First-principles data

Task: estimate the DFT (r2SCAN) result for a neutral Mg_Pb center (site 1 of 2) in Pb4MgSe5 (No. 12) (30-atom cell, chemical potentials of the pure elements).
Answer: formation energy E_f -1.32 eV

Q: What does hybrid DFT (HSE06) give for Al2In2BAs3P2 (No. 8)?
A: The volume is 21.6 Å3/atom.

Task: estimate the r2SCAN+rVV10 result for the (0001) surface plane of D019 PtCo3 (4.1 Å thick layer).
Answer: E_surf 2.41 J/m²

Task: estimate the BEEF-vdW result for an Ir_V center in scheelite-type lutetium vanadate (No. 88) (1-in-4 replacement) (remark: doubtful).
Answer: calculated maximum gap around the Fermi energy 0.563 eV
Measurements on undoped LuVO4 (I41/amd) find a band gap of 3.79 eV (normal-incidence reflectance maximum).

Q: What does DFT (r2SCAN) give for a B_Si center in Ag2BeSiS4 (No. 82) (1-in-5 replacement)?
A: The ΔE_sub is 1.97 eV.

Task: estimate the rev-vdW-DF2 result for PtHf2S2Te2Se2 (No. 8).
Answer: DOS within ~0.4 eV of EF 0.345 states/eV per atom and mixing energy relative to Hf2PtS2Se4 and Hf2PtS2Te4 in the Cm structure 37.99 meV atom⁻¹

Task: estimate the DFT (r2SCAN) result for a Re_Si center in Co3Si (No. 194) (1-in-6 replacement).
Answer: DOS within ~0.4 eV of EF 1.072 states/eV per atom

Task: estimate the PET-OMat-S+D3(BJ) (machine-learned potential) result for a neutral Va_Bi center in BiCd2YO6 (No. 146) (40-atom cell, chemical potentials of the pure elements).
Answer: formation energy E_f 11.01 eV

Task: estimate the DFT (PBEsol) result for Sr2Ba2Se3Te (No. 47).
Answer: bulk modulus 40 GPa

Task: estimate the DFT (PBEsol) result for the (100) surface plane of PtCeSi (No. 109) (4.1 Å thick layer).
Answer: E_surf 1.58 J/m²

Q: What does DFT (r2SCAN) give for the (110) surface plane of GaPdZr2 (No. 123) (4.3 Å thick layer)?
A: The average nearest-neighbor distance is 2.794 Å, the distance between the top and bottom atomic planes of the slab is 2.255 Å and the shortest interatomic distance is 2.751 Å.

Q: What does optB88-vdW give for a Lu_Sc center in Zn2AgSc (No. 225) (1-in-8 replacement) (remark: doubtful: it includes the strain energy of another functional's geometry)?
A: The ΔE_sub is 0.19 eV.

Q: What does hybrid DFT (HSE06) give for a neutral Va_As center (site 5 of 5) in Ga4In2PAs5 (No. 8) (36-atom cell, chemical potentials of the pure elements) (remark: doubtful: it includes the strain energy of another functional's geometry)?
A: The formation energy E_f is 3.23 eV.

Task: estimate the DD-RSH-CAM result for a neutral Va_H center in H4MnO2Br2 (No. 12) (periodic cell with 36 atoms) (remark: not the ground state).
Answer: calculated E_gap (HOMO-LUMO) 3.893 eV, total spin moment per cell 19 μ_B and max. atomic spin moment ms 4.474 μ_B

Q: What does r2SCAN+SOC give for GaCu4Ca2Si3 (No. 115)?
A: The DOS within ~0.4 eV of EF is 0.380 states/eV per atom.

Task: estimate the DFT (r2SCAN) result for the (100) surface plane of Cu4Co3 (No. 107) (3.7 Å thick layer).
Answer: calculated band-gap energy 0.00 eV

Task: estimate the DFT (r2SCAN) result for ZrCoZn (P-62m) (remark: doubtful: the cells may be in different spin or electronic states, so their differences needn't come from the stated change).
Answer: DOS within ~0.4 eV of EF 0.833 states/eV per atom, G_VRH 35.37 GPa and Hill-averaged Young's modulus 98.29 GPa

Q: What does DFT (r2SCAN) give for a sheet of Nb2WS5Se (Cm) (2 layers)?
A: The DOS within ~0.2 eV of EF is 0.615 states/eV per atom.

Q: What does DFT (r2SCAN) give for the (100) surface of ZrV2B2 (I4/mmm) (10.2 Å film)?
A: The DOS within ~0.2 eV of EF is 0.642 states/eV per atom.

Q: What does rev-vdW-DF2 give for BiSr3Ba3Sb2Cl3 (No. 8)?
A: The orientationally averaged effective hole mass (harmonic average) is 0.477 m0.

Q: What does SCAN+rVV10 give for a W_Mg center in wurtzite magnesium telluride (No. 186) (1-in-36 replacement)?
A: The calculated maximum gap around the Fermi energy is 1.056 eV and the calculated E_gap (HOMO-LUMO) is 0.000 eV.
In the lab, undoped MgTe (β, wurtzite, P63mc) shows a band gap of 3.49 eV (direct).

Task: estimate the SevenNet-0 (machine-learned potential) result for Cs2RuF2I4 (I4/mmm) (remark: doubtful: it relaxed to a cell whose proportions differ from the given one's by over 8%).
Answer: formation enthalpy -1.28 eV per atom

Task: estimate the DFT (r2SCAN) result for Sc8C4Sb2AsP (No. 44).
Answer: formation enthalpy -0.97 eV per atom

Task: estimate the DFT (PBEsol) result for the (001) surface plane of Rh3V2 (No. 71) (6.9 Å thick layer).
Answer: DOS within ~0.2 eV of EF 1.254 states/eV per atom

Task: estimate the GAM result for the (010) surface plane of Al6CuNiPt2 (No. 8) (6.2 Å thick layer).
Answer: E_vac − EF 4.46 eV

Q: What does PET-OMat-S (machine-learned potential) give for Co3Cu2Al8 (Cmmm)?
A: The formation enthalpy is -0.36 eV per atom.

Q: What does HISS+SOC give for PbGeSe2 (No. 8)?
A: The calculated band-gap energy is 0.61 eV.

Task: estimate the hybrid DFT (HSE06) result for the (100) surface plane of AcOBr (actinium oxybromide) (No. 129) (8.5 Å thick layer).
Answer: EA 1.41 eV

Q: What does PBEsol+SOC give for a neutral Va_Al center (site 2 of 2) in ordered Ga0.25Al0.75P (No. 38) (periodic cell with 32 atoms) (remark: doubtful: the moment doesn't fit the electron count, so bands are partly filled on this k-mesh)?
A: The total spin moment per cell is 1.554 μ_B, the max. atomic spin moment ms is 0.225 μ_B and the maximum absolute local orbital moment is 0.001 μ_B.

Q: What does PBEsol+DMFT give for CoAgCl3 (No. 36) (remark: not the ground state)?
A: The calculated band-gap energy is 3.25 eV.

Task: estimate the DFT (r2SCAN) result for a Mg_Sc center in Cu2ScO4 (No. 15) (1-in-4 replacement).
Answer: a-axis length 7.741 Å, b-axis lattice constant 9.349 Å, cell parameter along the c axis 5.443 Å, mean distance between the dopant and its 8 nearest neighbours 2.272 Å and volume change per atom -0.558 %

Q: What does r2SCAN+SOC give for a Pb_Ti center (site 4 of 4) in NbTi4HfN6 (No. 6) (1-in-8 replacement)?
A: The DOS within ~0.4 eV of EF is 0.361 states/eV per atom.